Simulation summary

RbClO3 (space group R3m, rhombohedral) | vdW-DF-cx | energy of formation -0.84 eV per atom [measured: formation enthalpy -392.4 kJ/mol, or -0.8134 eV/atom (298 K)]
perovskite GdScO3 | r²SCAN0 | energy of formation -3.86 eV per atom
CsCl-type RuAl | OFR2 | energy of formation -0.63 eV per atom [measured: formation enthalpy -120 kJ/mol]
orthorhombic LaGaO3 (space group Pnma) | RPBE | energy of formation -2.46 eV per atom
BaCuB2O5 (space group C2, monoclinic) | BLYP | energy of formation -2.34 eV per atom
fluorite UO2 | r²SCAN+D3 | energy of formation -3.67 eV per atom [measured: formation enthalpy -1084.9 kJ/mol (uraninite, 298 K)]
RbAuCl4 (space group C2/c) | MS2 | energy of formation -1.01 eV per atom [measured: formation enthalpy -1.06 eV/atom (isoperibol solution calorimetry)]
EuCdGeSe4 (space group Ama2, orthorhombic) | HSEsol | energy of formation -1.02 eV per atom